Simulation summary

crystal	symmetry	system	method	remark	result	measured
Zn3HgS2Se2	Cm	-	PET-OMat-S (machine-learned potential)	without LO-TO splitting	top optical phonon 271 cm-1	-
Co2PdNi	Pmmm	-	DFT-PBE	-	lattice constant a 2.588 Å; lattice constant b 3.638 Å; lattice constant c 5.162 Å; density 9.667 g/cm³; mean distance to the nearest neighbour 2.451 Å	-
Hf3SiO8	R-3, rhombohedral	-	HSE06@PBE	-	calculated band gap 5.01 eV	-
ordered In0.5Ga0.5N	P3m1, trigonal	+3% (11-20) biaxial strain, out-of-plane dimension fixed	GFN1-xTB (tight binding)	-	energy relative to the unstrained cell 16.16 meV/atom; mean in-plane stress, positive in tension 5.410 GPa	-
NaCl-type TlBr	-	-	DFT-PBEsol	-	lattice constant a 6.559 Å; density 6.691 g/cm³; mean distance to the nearest neighbour 3.280 Å; shortest distance from Tl to its first shell of neighbours 3.280 Å; longest distance from Tl to its first shell of neighbours 3.280 Å	TlBr (Fm-3m): a = 6.56 Å (film); TlBr (cubic, Pm-3m): density = 7.557 g/cm³ (290.3 K)
Au2PbPSb	Amm2, orthorhombic	-	SevenNet-l3i5 (machine-learned potential)	-	energy of formation 0.01 eV/atom	-
InScAl2N4	Pm, monoclinic	-	PET-OMat-S (machine-learned potential)	-	lowest optical phonon at the zone centre (negative if imaginary) 128.0 cm⁻¹	-
Ta2O5	I4/mmm, tetragonal	10 GPa	HSE06@PBE	-	calculated band gap 3.69 eV	Ta2O5 (phase not stated) at ambient pressure: band gap = 4.2 eV (300 K)
HfSe2	-	sheet	DFT-PBEsol	-	ionization energy 5.47 eV	-
zinc blende GaAs	-	3 GPa	GFN1-xTB (tight binding)	-	volume 22.9 Å³/atom	GaAs (F-43m) at ambient pressure: volume = 22.59 Å³/atom (diffraction)
YLuAl2O6	P-3m1, trigonal	+0.8% isotropic strain within the (0001) plane	DFT-PBE	-	lattice constant a 3.457 Å; lattice constant c 11.39 Å; density 5.829 g/cm³; mean distance to the nearest neighbour 1.941 Å; shortest distance from Lu to its first shell of neighbours 2.229 Å; longest distance from Lu to its first shell of neighbours 2.229 Å	-
Cs2Au2Br5I	Fmm2	-	PET-OMat-S (machine-learned potential)	-	volume 38.8 Å³/atom	-